[PBE+D3(BJ)] trigonal NbWS3Se [P3m1]: mean atomic volume = 18.6 Å^3/atom
[PET-OMAD-S (machine-learned potential)] SnSb2Te4 [I-4m2]: mean atomic volume = 32.2 Å^3/atom; vs experiment: SnSb2Te4 (R-3m): volume 31.94 Å³/atom (diffraction)